Simulation summary

## orthorhombic BaCa3Se4 (Cmmm, no. 65)
LDA (VWN) results
calculated smallest direct gap: 1.821 eV

## trigonal CsNaSeTe (P3m1, no. 156)
hybrid DFT (HSE06) results
calculated smallest direct gap: 1.429 eV

## tetragonal beta-Bi2O3
hybrid DFT (HSE06) results
calculated smallest direct gap: 2.626 eV
hole mass (harmonic mean over directions): 2.498 m_e
experiment: band gap = 2.58 eV (β, tetragonal)

## monoclinic CaSe6Zn5 (C2/m, no. 12)
DFT (PBEsol) results
calculated smallest direct gap: 0.765 eV

## orthorhombic Au2GeMgS4 (Pmn2_1, no. 31)
DFT (r2SCAN) results
calculated smallest direct gap: 1.606 eV

## triclinic CH2P4 (P1, no. 1)
r2SCAN+D3(BJ) results
calculated smallest direct gap: 2.037 eV

## rhombohedral AlTe6Y3 (R-3, no. 148)
LC-ωPBE results
calculated smallest direct gap: 6.157 eV

## tetragonal SeSn (I4/m, no. 87)
hybrid DFT (HSE06) results
calculated smallest direct gap: 1.794 eV
experiment: SeSn (Pnma): smallest direct gap = 1.3 eV

## trigonal Mg4S7SeZn4 (P3m1, no. 156), biaxially strained by +1.5% in the (10-10) plane
DD-RSH-CAM results
calculated smallest direct gap: 3.567 eV

## monoclinic Ag2HfS2Se (C2/m, no. 12), +1% [010] uniaxial strain
hybrid DFT (HSE06) results
calculated smallest direct gap: 2.121 eV
energy relative to the unstrained cell: 0.780 meV/atom
uniaxial stress, positive in tension: 0.643 GPa

## rhombohedral BrCl2Rb (R-3m, no. 166), +2% (0001) biaxial strain, out-of-plane dimension fixed
hybrid DFT (HSE06) results
calculated smallest direct gap: 4.068 eV
energy relative to the unstrained cell: 1.334 meV/atom
mean in-plane stress, positive in tension: 0.411 GPa

## Tl2CdGeO4 (I-4), on the lattice of K2CdGeO4
hybrid DFT (HSE06) results
calculated smallest direct gap: 3.076 eV

## monoclinic CdPbTe2 (C2/m, no. 12), at the lattice parameters of PbZnTe2
hybrid DFT (HSE06) results
calculated smallest direct gap: 1.254 eV

## orthorhombic Br (Cmce, no. 64), at 4 gigapascals
r2SCAN+rVV10 results
calculated smallest direct gap: 1.897 eV

## orthorhombic MoO3 (Cmcm, no. 63), -2% [100] uniaxial strain
GW (G0W0 from r2SCAN) results
calculated smallest direct gap: 1.619 eV
experiment: MoO3 (orthorhombic alpha-MoO3, Pnma): smallest direct gap = 3.2 eV (nanostructure, diffuse reflectance spectroscopy)

## Rb2I3BrF2 (I4mm)
hybrid DFT (HSE06) results
calculated smallest direct gap: 2.182 eV